crystal	symmetry	system	functional	remark	result	experimental value
monoclinic Mn2Lu2SrO7	C2/m	-	PBE+U	-	total magnetic moment per atom 0.67 μ_B/atom	-
monoclinic BiMn2CuTe4	Cm	-	DFT-PBE	-	maximum atom-resolved spin moment 4.149 μ_B	-
monoclinic Al6Sb5As	Pm	-	RPBE	-	theoretical direct band gap 0.825 eV	-
trigonal ZnMg2O3	P-3m1	+1.6% axial strain in the [0001] direction	r²SCAN+D4	-	orientationally averaged effective hole mass (harmonic average) 1.098 m_e; strain energy per atom 2.403 meV atom⁻¹; uniaxial stress σ (positive in tension) 5.161 GPa	-
monoclinic Nb3WSTe7	Pm	-	DFT (LDA)	-	density of states within about 0.4 eV of the Fermi energy 0.580 states/eV per atom	-
monoclinic PtTiZr2Si4	Pm	-1% biaxial strain parallel to (001)	DFT-PBEsol	-	theoretical VBM–CBM gap 0.00 eV	-
tetragonal SnPbSr2O6	I4/m	under 6 GPa pressure	DFT-r2SCAN	doubtful	electron effective mass m* 0.30 m_e	-
orthorhombic PbCsClI2	Pmmm	-	PET-OMAD-S (machine-learned potential)	-	formation energy from the elements -1.25 eV atom⁻¹	-
Al2GaP3	Cm	-	GFN1-xTB (tight binding)	-	V/N 21.8 Å3/atom	-
anatase titanium dioxide	-	-2% biaxial strain parallel to (110)	GFN1-xTB (tight binding)	-	minimum optical phonon frequency ω_min at the Γ point (imaginary modes negative) -42.45 1/cm	-
cubic MoTiPb2O6	Fm-3m	-	DFT-PBE	doubtful	total magnetic moment per atom 0.07 μ_B/atom	-
ThAu2	P6/mmm	-	DFT-r2SCAN	-	V/N 22.7 Å3/atom	volume = 22.06 Å³/atom (diffraction)
NbWS2Se2	P-6m2	-	PBE+D3(BJ)	-	V/N 19.2 Å3/atom	-
orthorhombic AlGaInP3	Imm2	+3% biaxial strain parallel to (001)	GFN1-xTB (tight binding)	-	strain energy per atom 11.36 meV atom⁻¹; average in-plane normal stress (+ tensile, − compressive) 2.545 GPa	-
rhombohedral ordered LiTa0.5Nb0.5O3	R3	-2% biaxial strain parallel to (0001)	DFT-PBEsol	-	V/N 10.2 Å3/atom	-
CeNi4Si	Cmmm	+1.5% biaxial strain in the (001) plane, other dimensions held	DFT-PBE	doubtful	density of states within about 0.2 eV of the Fermi energy 1.098 states/eV per atom	-
cubic CdAuMg2	Fm-3m	-	DFT (LDA)	-	formation energy from the elements -0.39 eV atom⁻¹	-
rhombohedral lanthanum ferrite	-	-	PBE+U	-	V/N 12.4 Å3/atom	LaFeO3 (Pnma): volume = 12.11 Å³/atom (diffraction)
ReO3-type aluminum fluoride	-	+1.5% equibiaxial strain in (111), other strain components zero	DFT-PBEsol	-	strain energy per atom 3.737 meV atom⁻¹; average in-plane normal stress (+ tensile, − compressive) 4.180 GPa	-
orthorhombic Ni5CoFeMn	Pmm2	-	DFT-PBEsol	-	total magnetic moment per atom 1.32 μ_B/atom	-
tetragonal Ni3Co3Ru2	P4mm	-	DFT-PBE	-	formation energy from the elements 0.14 eV atom⁻¹	-
HfNbGe2Si2	C2	-	WC	-	density of states within about 0.2 eV of the Fermi energy 0.288 states/eV per atom	-
rhombohedral ordered CdSn0.5Ge0.5O3	R3	-0.5% biaxial strain parallel to (0001)	HSE06@PBE	-	theoretical VBM–CBM gap 2.13 eV	-
orthorhombic Na3InO2	Pmmm	-	SevenNet-0 (machine-learned potential)	-	V/N 17.8 Å3/atom	-